Calculations on a sheet of Zr2TiSe6 (space group P-31m) (1 layer) with rev-vdW-DF2 yield an E_vac − E_VBM of 5.58 eV.

With HSE12s, we obtain for the (001) orthorhombic perovskite strontium tin oxide surface (space group No. 62) (8.6 Å thick film) an E_vac − E_VBM of 7.22 eV. Measurements on SrSnO3 (Pnma) find an ionisation energy of 7.923 eV (film, 11 nm, in situ UPS).

With LDA+U, we obtain for a 2D sheet of vanadium(IV) oxyfluoride (VOF₂) (space group No. 44) (thickness 1 layer) an E_vac − E_VBM of 7.86 eV.

With r2SCAN+D3(BJ), we obtain for the (112̄0) CuBa₂LiP₂ surface (space group No. 187) (8.6 Å thick film) an E_vac − E_VBM of 2.89 eV.

Calculations on a sheet of Mo2Se3Te (space group C2/m) (2 layers) with DFT-r2SCAN yield an E_vac − E_VBM of 4.81 eV.

Calculations on the (110) Sn₂Pb₂S₃Se surface (space group No. 99) (8.8 Å thick film) with DFT-r2SCAN yield an E_vac − E_VBM of 4.27 eV.

With DFT-r2SCAN, we obtain for the (010) Zn₂Ca₃As₄ surface (space group No. 12) (8.2 Å thick film) an E_vac − E_VBM of 3.65 eV.

With DFT-r2SCAN, we obtain for a 2D sheet of WFeO₄Cl (space group No. 129) (layer count 2) (remark: not the ground state) an E_vac − E_VBM of 8.45 eV.

With DFT-HSE06, we obtain for the (010) Hg₃S₂Te surface (space group No. 9) (13.0 Å thick film) an E_vac − E_VBM of 5.70 eV.

With HISS, we obtain for a sheet of Ge8S3Se3Te2 (space group Cm) (1 layer) (remark: doubtful) an E_vac − E_VBM of 5.07 eV.

Calculations on the (112̄0) RhCsSe₂ surface (space group No. 164) (7.7 Å thick film) with DFT-r2SCAN yield an E_vac − E_VBM of 3.14 eV.

With DFT-HSE06, we obtain for a (010) thin film of GaNaK₂As₂ (approximately 7 Å thick) an E_vac − E_VBM of 2.40 eV.

Calculations on the (11-20) surface of ScInSe2 (space group R-3m) (7.7 Å film) with MS2 yield an E_vac − E_VBM of 4.64 eV.

With vdW-DF3-opt2, we obtain for a neutral vacant selenium site (4-fold site) in a sheet of ScSe₂ (36-site supercell) an E_vac − E_VBM of 6.06 eV.

With vdW-DF-cx, we obtain for the (110) SrGeN₂ surface (space group No. 122) (4.0 Å thick film) an E_vac − E_VBM of 3.42 eV.

With DFT-r2SCAN, we obtain for a (001) thin film of calcium fluorotitanate (CaTiF₆) (approximately 8 Å thick, with Br on the outermost F sites) an E_vac − E_VBM of 7.89 eV.

With SCAN+rVV10, we obtain for the (100) surface of Pb2HgS3 (space group C2/m) (12.0 Å film) an E_vac − E_VBM of 4.78 eV.

Calculations on the (100) Ti₂PbO₅ surface (space group No. 59) (3.7 Å thick film) with WC yield an E_vac − E_VBM of 6.12 eV.

Calculations on the (112̄0) SnLiRbCl₆ surface (space group No. 149) (6.5 Å thick film) with HSE12 yield an E_vac − E_VBM of 8.70 eV.

With DFT-PBEsol, we obtain for a (112̄0) thin film of CrMgRbBr₆ (approximately 10 Å thick, with Cl on the outermost Br sites) an E_vac − E_VBM of 6.07 eV.

Calculations on the (100) surface of Al2S3 (space group C2/m) (14.9 Å film) with DFT (LDA) yield an E_vac − E_VBM of 6.25 eV.

Calculations on the (010) surface of RaMg2S3 (space group Immm) (7.8 Å film) with r2SCAN+D4 yield an E_vac − E_VBM of 4.66 eV.

Calculations on a 2D sheet of cadmium diiodide (CdI₂) (space group No. 166) (layer count 4) with r2SCAN+D3(BJ) yield an E_vac − E_VBM of 6.61 eV.

With HSE06+D3, we obtain for a 2D sheet of GeGaSbSe (space group No. 156) (thickness 1 layer) an E_vac − E_VBM of 5.17 eV.